Q: What does r2SCAN give for triclinic ZnCdMnNbO6 (P1) (↑↓↑↓ spin stacking of (010) planes)?
A: The density is 6.196 g/cm³ and the mean distance to the nearest neighbour is 1.948 Å.

Q: What does r2SCAN give for NiAuAgIn (F-43m)?
A: The density is 12.11 g/cm³, the mean distance to the nearest neighbour is 2.772 Å, the lattice constant a is 6.401 Å and the mean distance from the Ni site to its 8 nearest neighbours is 2.772 Å.

Q: What does PBEsol give for trigonal VSnGe (P3112)?
A: The density is 8.040 g/cm³, the mean distance to the nearest neighbour is 2.704 Å, the lattice constant a is 5.008 Å, the lattice constant c is 6.910 Å and the mean distance from the Sn site to its 10 nearest neighbours is 2.829 Å.

Task: estimate the r2SCAN result for rhombohedral HfWZr2C4 (R-3m).
Answer: density 10.15 g/cm³, mean distance to the nearest neighbour 2.279 Å, lattice constant a 3.249 Å, lattice constant c 31.82 Å and mean distance from the Hf site to its 6 nearest neighbours 2.306 Å

Task: estimate the HSE06 result for Mg3Al3Si2TaO14 (P321).
Answer: density 4.192 g/cm³, mean distance to the nearest neighbour 1.758 Å, lattice constant a 7.691 Å, lattice constant c 4.755 Å and mean distance from the Mg site to its 8 nearest neighbours 2.402 Å

Task: estimate the r2SCAN result for AgInAl2O4 (P-6m2).
Answer: density 6.223 g/cm³, mean distance to the nearest neighbour 1.988 Å, lattice constant a 2.889 Å, lattice constant c 12.58 Å and mean distance from the In site to its 2 nearest neighbours 2.265 Å

Task: estimate the r²SCAN+D3(BJ) result for orthorhombic SnH3Br (Pmn21).
Answer: density 3.534 g/cm³, mean distance to the nearest neighbour 1.863 Å, lattice constant a 6.633 Å, lattice constant b 6.030 Å, lattice constant c 4.737 Å and mean distance from the H site to its first shell of neighbours 1.697 Å

Q: What does r2SCAN give for D03 Mn3Ga (Fm-3m) (at 4 GPa)?
A: The density is 7.674 g/cm³, the mean distance to the nearest neighbour is 2.545 Å and the shortest distance from Ga to another atom is 2.545 Å.
Experiment gives Mn3Ga (tetragonal, I4/mmm) at ambient pressure a density of 7184 kg/m³ (300 K, from X-ray cell).

Q: What does r2SCAN give for YO (Fm-3m)?
A: The density is 6.317 g/cm³, the mean distance to the nearest neighbour is 2.398 Å, the lattice constant a is 4.796 Å and the mean distance from the O site to its 6 nearest neighbours is 2.398 Å.
When it is measured, a = 4.878 Å (powder, XRD refinement).

Task: estimate the PBEsol result for hexagonal TaVGe (P-62m).
Answer: density 11.23 g/cm³, mean distance to the nearest neighbour 2.537 Å, lattice constant a 6.752 Å, lattice constant c 3.421 Å and mean distance from the V site to its 4 nearest neighbours 2.492 Å

Task: estimate the r2SCAN result for monoclinic Co2Ni3PtGe6 (Pm).
Answer: density 9.625 g/cm³, mean distance to the nearest neighbour 2.389 Å, lattice constant a 5.856 Å, lattice constant b 3.361 Å, lattice constant c 8.112 Å and β of the conventional cell 92.26 °

Task: estimate the r2SCAN result for rhombohedral BiNiO3 (R3m).
Answer: density 9.058 g/cm³, mean distance to the nearest neighbour 1.976 Å, lattice constant a 5.428 Å, lattice constant c 6.805 Å and mean distance from the Ni site to its 6 nearest neighbours 1.942 Å

Q: What does r2SCAN give for orthorhombic Au3Sb2 (Ibam)?
A: The density is 12.29 g/cm³, the mean distance to the nearest neighbour is 2.757 Å, the lattice constant a is 6.695 Å, the lattice constant b is 11.42 Å, the lattice constant c is 5.895 Å and the mean distance from the Au site to its 10 nearest neighbours is 3.092 Å.

Q: What does r2SCAN give for rhombohedral TiTaMo2O6 (R3) (remark: doubtful: a missing or small moment may come from starting with too little spin, or none)?
A: The density is 7.906 g/cm³, the mean distance to the nearest neighbour is 2.049 Å, the lattice constant a is 4.848 Å, the lattice constant c is 16.00 Å and the mean distance from the Ta site to its 6 nearest neighbours is 2.106 Å.

Task: estimate the r²SCAN+D3(BJ) result for monoclinic C6H9InF3NO (P21/c).
Answer: density 2.230 g/cm³, mean distance to the nearest neighbour 1.262 Å, lattice constant a 7.890 Å, lattice constant c 12.28 Å and mean distance from the In site to its 4 nearest neighbours 2.083 Å

Q: What does r2SCAN give for ZrVNi2Ge4 (P4mm)?
A: The density is 7.642 g/cm³, the mean distance to the nearest neighbour is 2.516 Å, the lattice constant a is 3.693 Å, the lattice constant c is 8.765 Å and the mean distance from the V site to its 12 nearest neighbours is 2.749 Å.

Q: What does r²SCAN+D3(BJ) give for triclinic C12H8N2Te4 (P-1)?
A: The density is 3.417 g/cm³, the mean distance to the nearest neighbour is 1.345 Å, the lattice constant a is 3.506 Å, the lattice constant b is 9.113 Å, the lattice constant c is 10.75 Å and the mean distance from the Te site to its first shell of neighbours is 1.886 Å.

Task: estimate the HSE06 result for Ba4SbTe2I (P2).
Answer: density 4.904 g/cm³, mean distance to the nearest neighbour 3.450 Å, lattice constant a 8.697 Å, lattice constant b 10.02 Å, lattice constant c 8.700 Å and β of the conventional cell 109.8 °

Task: estimate the r2SCAN result for trigonal InSiO3 (P-31m).
Answer: density 4.681 g/cm³, mean distance to the nearest neighbour 1.765 Å, lattice constant a 5.207 Å, lattice constant c 5.769 Å and mean distance from the Si site to its 3 nearest neighbours 1.663 Å

Task: estimate the HSE06 result for trigonal Lu3Cu3SeS5 (P31m).
Answer: density 6.477 g/cm³, mean distance to the nearest neighbour 2.411 Å, lattice constant a 6.767 Å, lattice constant c 6.172 Å and mean distance from the Lu site to its 6 nearest neighbours 2.717 Å

Q: What does r2SCAN give for monoclinic Y3PS2 (C2/m) (atomic ordering with C2/m symmetry)?
A: The density is 4.603 g/cm³, the mean distance to the nearest neighbour is 2.763 Å, the lattice constant a is 6.828 Å, the lattice constant b is 11.84 Å, the lattice constant c is 6.849 Å and the β of the conventional cell is 109.4 °.

Q: What does PBEsol give for cubic ZnHg3Te4 (P-43m)?
A: The density is 7.469 g/cm³, the mean distance to the nearest neighbour is 2.709 Å, the lattice constant a is 6.397 Å and the mean distance from the Zn site to its 4 nearest neighbours is 2.646 Å.

Q: What does PBEsol give for tetragonal SnGe2SiO8 (P-4)?
A: The density is 3.445 g/cm³, the mean distance to the nearest neighbour is 1.731 Å, the lattice constant a is 5.066 Å, the lattice constant c is 7.887 Å and the mean distance from the O site to its 2 nearest neighbours is 1.781 Å.

Task: estimate the r²SCAN+D3(BJ) result for rhombohedral Bi4Te3 (R-3m).
Answer: density 8.255 g/cm³, mean distance to the nearest neighbour 3.090 Å, lattice constant a 4.442 Å, lattice constant c 86.09 Å and mean distance from the Te site to its first shell of neighbours 3.165 Å
When Bi4Te3 (pilsenite, R-3m) is measured, the density is 8.45 g/cm³.

Task: estimate the r²SCAN+D3(BJ) result for tetragonal Bi4Sn3O12 (I4/mmm).
Answer: density 8.880 g/cm³, mean distance to the nearest neighbour 2.113 Å, lattice constant a 3.927 Å, lattice constant c 33.57 Å and mean distance from the Sn site to its first shell of neighbours 2.008 Å

Task: estimate the HSE06 result for CaInAlSe4 (I-4).
Answer: density 3.951 g/cm³, mean distance to the nearest neighbour 2.489 Å, lattice constant a 6.636 Å, lattice constant c 9.502 Å and mean distance from the Ca site to its 4 nearest neighbours 2.908 Å

Q: What does PBEsol give for tetragonal MnAu9Pt2 (P4/mmm)?
A: The density is 18.70 g/cm³, the mean distance to the nearest neighbour is 2.841 Å, the lattice constant a is 4.043 Å, the lattice constant c is 12.05 Å and the mean distance from the Pt site to its 12 nearest neighbours is 2.859 Å.

Q: What does r2SCAN give for YTaGa (P4/nmm)?
A: The density is 8.628 g/cm³, the mean distance to the nearest neighbour is 2.862 Å, the lattice constant a is 4.043 Å, the lattice constant c is 7.996 Å and the mean distance from the Ga site to its 9 nearest neighbours is 2.935 Å.

Task: estimate the rev-vdW-DF2 result for triclinic ScICl (P1) (atomic ordering with P1 symmetry).
Answer: density 4.032 g/cm³, mean distance to the nearest neighbour 2.683 Å, lattice constant a 7.458 Å, lattice constant b 7.566 Å and lattice constant c 7.822 Å

Task: estimate the r2SCAN result for orthorhombic Mo5Ag3 (Cmm2).
Answer: density 10.30 g/cm³, mean distance to the nearest neighbour 2.703 Å, lattice constant a 3.159 Å, lattice constant b 4.387 Å, lattice constant c 18.68 Å and mean distance from the Mo site to its first shell of neighbours 2.883 Å

Q: What does r2SCAN give for monoclinic HfZrB (P21/m) (P21/m-ordered, unlike-pair fraction 54%)?
A: The density is 9.374 g/cm³, the mean distance to the nearest neighbour is 2.482 Å, the lattice constant a is 5.520 Å, the lattice constant b is 3.181 Å, the lattice constant c is 11.47 Å and the β of the conventional cell is 99.16 °.

Task: estimate the r2SCAN result for orthorhombic RuAl2 (Pnma).
Answer: density 6.197 g/cm³, mean distance to the nearest neighbour 2.560 Å, lattice constant a 5.045 Å, lattice constant b 4.135 Å, lattice constant c 7.966 Å and shortest distance from Ru to another atom 2.541 Å
In experiments on RuAl2 (Fddd), the density is 6.206 g/cm³ (X-ray).